Simulation summary

Task: estimate the DFT-r2SCAN result for TaVFe6 (P4/mmm).
Answer: magnetic moment per atom 1.41 μ_B/atom

Q: What does HSEsol give for K2CuRhCl6 (P4/mnc)?
A: The magnetic moment per atom is 0.00 μ_B/atom.

Q: What does r²SCAN+rVV10 give for LuAgSe2 (R-3m)?
A: The density ρ is 7.98 g/cm³, the energy above the lowest-energy combination of other phases is 28 meV/atom and the cohesive energy is 4.62 eV atom⁻¹.
In experiments on LuAgSe2 (orthorhombic, AgErSe2 type, P212121), the density is 7.64 g/cm³ (X-ray density).

Task: estimate the DFT-PBE result for BaSrO2 (P63/mmc).
Answer: E_form -2.60 eV atom⁻¹

Q: What does r²SCAN+U give for Fe3O4 (P2/m)?
A: The density ρ is 5.04 g/cm³ and the energy above the lowest-energy combination of other phases is 137 meV/atom.
In the lab, Fe3O4 (inverse spinel, Fd-3m) shows a density of 5.197 g/cm³.

Q: What does DFT-r2SCAN give for MgNiGe (F-43m)?
A: The calculated band-gap energy is 0.00 eV.

Task: estimate the r²SCAN+rVV10 result for NaCrCl3 (Cc).
Answer: largest atomic magnetic moment 3.44 Bohr magnetons, saturation magnetization 0.42 T and energetic preference for ferromagnetism over the lowest-lying alternative ordering 11 meV per magnetic atom

Q: What does DFT-HSE06 give for PtAuSe3 (P2/m)?
A: The calculated smallest direct gap is 1.44 eV.

Q: What does DFT-PBE give for LiTa3OsB5 (P-1)?
A: The magnetic moment per atom is 0.00 μ_B/atom.

Task: estimate the DFT-r2SCAN result for La2Co3O2Se4 (P-4m2).
Answer: E_form -1.70 eV atom⁻¹

Q: What does PBE+U give for CoFeO2 (C2/m)?
A: The magnetic moment per atom is 0.00 μ_B/atom.

Task: estimate the DFT-HSE06 result for Hg3ZnI4 (P-1).
Answer: calculated band-gap energy 1.97 eV

Q: What does r²SCAN+U give for Li2CrV3O8 (C2/m)?
A: The magnetic moment per atom is 0.07 μ_B/atom.

Task: estimate the r²SCAN+U result for KMo2F6 (I-4m2).
Answer: largest atomic magnetic moment 2.28 Bohr magnetons, saturation magnetization 0.00 T and energetic preference for ferromagnetism over the lowest-lying alternative ordering -44.7 meV per magnetic atom

Q: What does DFT-r2SCAN give for Ca2PtAu (Amm2)?
A: The average volume per atom is 23.9 Å³ per atom.

Task: estimate the DFT-r2SCAN result for CaMn2Sb2 (P4mm).
Answer: largest atomic magnetic moment 4.11 Bohr magnetons, saturation magnetization 0.00 T and energetic preference for ferromagnetism over the lowest-lying alternative ordering -278.4 meV per magnetic atom
Measurements on CaMn2Sb2 (P-3m1) find an ordered moment of 3.4 μB (for Mn, neutron diffraction).

Q: What does r²SCANh give for GdCdAlTiO6 (Pc)?
A: The calculated band-gap energy is 4.47 eV.

Task: estimate the DFT-PBE result for Li4TeCl2 (I41/a).
Answer: calculated band-gap energy 3.84 eV

Task: estimate the DFT-r2SCAN result for LaRu2Si2 (I4/mmm).
Answer: G 79 GPa and tensile modulus 197 GPa

Task: estimate the DFT-r2SCAN result for Cu2FeGeS4 (P-4m2).
Answer: E_form -0.37 eV atom⁻¹

Q: What does DFT-r2SCAN give for Li4MgOsO6 (C2)?
A: The E_form is -2.02 eV atom⁻¹.

Q: What does DFT-HSE06 give for K4PtS2 (R-3m)?
A: The calculated band-gap energy is 2.29 eV.

Task: estimate the DFT-HSE06 result for Bi2Cd3O6 (P-1).
Answer: calculated smallest direct gap 2.67 eV

Task: estimate the DFT-r2SCAN result for CoNiPt2 (P4/mmm).
Answer: magnetic moment per atom 0.95 μ_B/atom